{"compound": "ordered In0.5Al0.5N(110) surface", "space_group": "I-42d", "system": "6.6-Å-thick slab", "method": "GGA-PBEsol", "IP [eV]": 5.31}
{"compound": "akimotoite (MgSiO3)", "space_group": "R-3", "system": "(11-20) surface, 4.7 Å film", "method": "GGA-PBEsol", "IP [eV]": 6.66}
{"compound": "Al3PSb2(100) surface", "space_group": "I-4m2", "system": "8.5-Å-thick slab", "method": "GGA-PBE", "IP [eV]": 4.83}
{"compound": "ordered In0.4Ga0.4Al0.2Sb(11-20) surface", "space_group": "R3m", "system": "4.5-Å-thick slab", "method": "r2SCAN meta-GGA", "IP [eV]": 5.11}
{"compound": "BaCu2S2", "space_group": "I4/mmm", "system": "(100) surface, 3.9 Å film", "method": "rev-vdW-DF2", "IP [eV]": 2.37}
{"compound": "BiS3Sb", "space_group": "Cm", "system": "freestanding sheet, thickness 1 layer", "method": "DFT-LDA", "remark": "doubtful", "IP [eV]": 6.46}
{"compound": "tetragonal O2Zr(100) surface", "system": "3.6-Å-thick slab", "method": "GGA-PBEsol", "IP [eV]": 6.15}
{"compound": "wurtzite ZnO", "space_group": "P63mc", "system": "(10-10) surface, 11.2 Å film", "experimental value": "ionisation energy 7.82 eV ((10-10) face)", "method": "GGA-PBEsol", "IP [eV]": 5.85}
{"compound": "ordered Mg0.5Zn0.5O(010) surface", "space_group": "Cm", "system": "5.0-Å-thick slab", "method": "DFT-LDA", "IP [eV]": 5.92}
{"compound": "AgCuS", "space_group": "Pnma", "system": "(010) surface, 4.0 Å film", "method": "GGA-PBEsol", "IP [eV]": 5.39}
{"compound": "Sn3S2Se4", "space_group": "C2/m", "system": "sheet, 2 layers", "method": "HSE06@PBE", "IP [eV]": 6.39}
{"compound": "AlGaSeS", "system": "sheet", "method": "GGA-PBE", "remark": "doubtful", "IP [eV]": 5.98}
{"compound": "4H-SZn(10-10) surface", "system": "13.3-Å-thick slab", "experimental value": "SZn (phase not stated): ionisation energy 7.5 eV (photothreshold)", "method": "PBEsol+D3", "IP [eV]": 5.92}
{"compound": "chalcopyrite CuInS2(110) surface", "system": "3.9-Å-thick slab", "experimental value": "CuInS2 (I-42d): ionisation energy 5.05 eV", "method": "GGA-PBE", "IP [eV]": 5.43}
{"compound": "Bi2GeTe4", "system": "freestanding sheet", "method": "DFT-LDA", "IP [eV]": 5.37}
{"compound": "In3PAsSb", "space_group": "Imm2", "system": "(010) surface, 6.6 Å film", "method": "r2SCAN meta-GGA", "IP [eV]": 4.88}
{"compound": "ordered CdS0.2Te0.8(11-20) surface", "space_group": "R3m", "system": "8.9-Å-thick slab", "method": "GGA-PBE", "IP [eV]": 4.99}
{"compound": "Zn3Pb2SiCl18", "system": "sheet", "method": "HSE06@PBE", "IP [eV]": 8.74}
{"compound": "AlGa2P2Sb(11-20) surface", "space_group": "P3m1", "system": "4.1-Å-thick slab", "method": "GGA-PBE", "IP [eV]": 5.40}
{"compound": "rock-salt SrS", "space_group": "Fm-3m", "system": "(001) surface, 14.8 Å film", "method": "GGA-PBEsol", "IP [eV]": 4.55}
{"compound": "OTl2", "space_group": "R-3m", "system": "freestanding sheet, thickness 1 layer", "method": "r²SCAN+D4", "IP [eV]": 5.02}
{"compound": "ordered Sn0.5Ge0.5Se0.5Te0.5(11-20) surface", "space_group": "R3m", "system": "6.3-Å-thick slab", "method": "GGA-PBEsol", "IP [eV]": 4.56}
{"compound": "YSc2InN4", "space_group": "I4/mmm", "system": "(100) surface, 7.0 Å film", "method": "r2SCAN meta-GGA", "IP [eV]": 3.78}
{"compound": "chalcopyrite P2SiZn(110) surface", "system": "9.5-Å-thick slab", "method": "r2SCAN meta-GGA", "IP [eV]": 5.81}